Task: estimate the revTPSS result for Sc2TiSiO7 (Cm) (remark: doubtful: it includes the strain energy of another functional's geometry).
Answer: energy of formation -3.22 eV/atom

Task: estimate the PBEsol result for a substitutional Cd impurity at the Ga site (site 1 of 2) in defect chalcopyrite mercury gallium telluride (I-4) (1/10 substitution).
Answer: lattice constant a 6.087 Å, lattice constant c 11.86 Å, mean distance from the doped site to its 4 nearest neighbours 2.778 Å and change in volume per atom 0.265 %

Q: What does BLYP give for a neutral O interstitial in Si<sub>3</sub>C (P-4m2) (simulation box of 32 atoms)?
A: The density of states within about 0.4 eV of the Fermi level is 0.122 states/eV per atom.

Q: What does MACE-MPA-0 (machine-learned potential) give for the scheelite strontium tungsten oxide(001) surface (I4<sub>1</sub>/a) (thickness t = 11.8 Å)?
A: The surface energy is 0.48 J/m2.

Task: estimate the PBE result for HfTe<sub>2</sub> (hafnium(IV) telluride) (P-3m1).
Answer: density of states within about 0.4 eV of the Fermi level 0.260 states/eV per atom

Task: estimate the PBEsol result for a neutral vacancy on the Na sublattice (next to 4 Br and 2 Cl) in Na<sub>3</sub>Cl<sub>2</sub>Br (I4/mmm) (simulation box of 30 atoms).
Answer: net spin moment of the cell 1 μB and largest spin moment on one atom 0.144 μB

Task: estimate the PET-OMat-S (machine-learned potential) result for the B<sub>2</sub>NP(11-20) surface (R3m) (thickness t = 8.7 Å).
Answer: surface energy 0.41 J/m2

Task: estimate the PBEsol result for a sheet of BiSbSe3.
Answer: electron affinity 4.98 eV

Task: estimate the LDA result for Sn2SiGe5 (Cm).
Answer: density of states within about 0.4 eV of the Fermi level 0.064 states/eV per atom and energy of mixing from SnSi3 and SnGe3 in the R3m structure 2.781 meV/atom

Task: estimate the PBE result for the CoRh(11-20) surface (R-3m) (thickness t = 7.9 Å).
Answer: density of states within about 0.2 eV of the Fermi level 1.425 states/eV per atom, spin polarisation near the Fermi level -31.74 % and largest spin moment on one atom 2.068 μB

Task: estimate the MACE-MPA-0+D3(BJ) (machine-learned potential) result for the (110) surface of HfZrO<sub>4</sub> (hafnium zirconate) (I4<sub>1</sub>/a) (thickness t = 5.3 Å).
Answer: surface energy 1.84 J/m2

Task: estimate the r²SCAN+D3(BJ) result for an ultrathin sheet of CaMg<sub>2</sub>Cl<sub>6</sub> (C2/m) (1 monolayer).
Answer: ionization energy 8.60 eV

Q: What does LDA give for the AlIn<sub>3</sub>As<sub>4</sub>(010) surface (Cm) (thickness t = 4.2 Å)?
A: The electron affinity is 3.89 eV.

Task: estimate the PBE result for the Hf<sub>5</sub>Sc(10-10) surface (P-62m) (thickness t = 4.8 Å) (remark: doubtful: it includes the strain energy of another functional's geometry).
Answer: surface energy 2.08 J/m2

Q: What does rSCAN give for an ultrathin sheet of GeBi<sub>2</sub>Te<sub>4</sub> (R3m) (number of layers: 2) (remark: doubtful)?
A: The electron affinity is 4.23 eV.

Q: What does rev-vdW-DF2 give for AlSe (aluminium monoselenide) (C2/m)?
A: The energy of formation is -0.68 eV/atom.

Q: What does rev-vdW-DF2 give for an ultrathin sheet of PbMgO<sub>2</sub> (P4mm) (number of layers: 4)?
A: The mean electron mass is 0.38 m_e.

Task: estimate the LDA result for the Sn<sub>2</sub>GeSi(11-20) surface (P3m1) (H-capped slab of thickness 6.4 Å).
Answer: electron affinity 3.50 eV

Q: What does r2SCAN give for the TaAlCSi(11-20) surface (R3m) (thickness t = 6.1 Å)?
A: The density of states within about 0.2 eV of the Fermi level is 0.404 states/eV per atom.

Q: What does r2SCAN give for a substitutional Ag impurity at the Cu site (site 1 of 3) in Sn<sub>2</sub>CuAu (P312) (x_Ag = 11.1%)?
A: The density of states within about 0.4 eV of the Fermi level is 0.339 states/eV per atom.

Q: What does rev-vdW-DF2 give for the rutile-type magnesium dihydride(001) surface (thickness t = 9.0 Å)?
A: The calculated smallest direct gap is 3.949 eV.

Q: What does GFN1-xTB (tight binding) give for Al<sub>5</sub>GaAs<sub>2</sub>P<sub>4</sub> (Pm)?
A: The bulk modulus is 69 GPa.

Task: estimate the LDA result for the (001) surface of SrNiO2 (Cmcm) (7.4 Å film).
Answer: ionization energy 3.22 eV

Q: What does LDA give for the AgTi<sub>3</sub>(0001) surface (P6<sub>3</sub>/mmc) (thickness t = 7.2 Å)?
A: The density of states within about 0.2 eV of the Fermi level is 1.869 states/eV per atom.

Q: What does HSE06 give for neutral Zn on the Mg site in Zn<sub>2</sub>MgSe<sub>3</sub> (P3m1) (simulation box of 24 atoms)?
A: The calculated widest gap near the Fermi level is 2.564 eV and the calculated gap between filled and empty levels is 2.564 eV.

Task: estimate the rev-vdW-DF2 result for alpha-molybdic anhydride (Pnma).
Answer: lattice constant a 14.14 Å, lattice constant b 3.703 Å, lattice constant c 3.902 Å, density 4.680 g/cm³, mean distance to the nearest neighbour 1.770 Å and mean spacing of the layers 7.068 Å
When it is measured, a = 13.86, b = 3.697, c = 3.962 Å (diffraction, on the paper's own axes) and the density is 4.71 g/cm³ (orthorhombic).

Q: What does PBE give for the ZnCdMg<sub>2</sub>O<sub>4</sub>(11-20) surface (R3m) (thickness t = 4.7 Å)?
A: The surface energy is 1.33 J/m2.

Q: What does optB88-vdW give for a neutral Pt self-interstitial in MnP-type platinum monosilicide (simulation box of 32 atoms)?
A: The density of states within about 0.4 eV of the Fermi level is 0.241 states/eV per atom.

Task: estimate the LDA result for a neutral vacancy on the Al sublattice in AlBN<sub>2</sub> (P-4m2) (64-atom simulation cell, -1.2% equibiaxial strain parallel to (001)).
Answer: net spin moment of the cell 1 μB and largest spin moment on one atom 0.138 μB

Q: What does r2SCAN give for a neutral vacancy on the Ga sublattice (next to 2 S and 2 Te) in Ga<sub>2</sub>Te<sub>2</sub>S (Cc) (simulation box of 40 atoms) (remark: doubtful: the moment doesn't fit the electron count, so bands are partly filled on this k-mesh)?
A: The net spin moment of the cell is 0.753 μB and the largest spin moment on one atom is 0.117 μB.

Q: What does MACE-MPA-0 (machine-learned potential) give for the (11-20) surface of WSiC2 (P63mc) (6.2 Å film)?
A: The surface energy is 2.19 J/m2.

Q: What does r2SCAN give for a substitutional P impurity at the Se site in GeSb<sub>2</sub>SeTe<sub>3</sub> (R3m) (ε<sub>biaxial</sub> = -1.5%, strain plane (0001) in the ordered-cell basis, doping level 1/4) (remark: doubtful: it includes the strain energy of another functional's geometry)?
A: The substitution energy is 0.92 eV.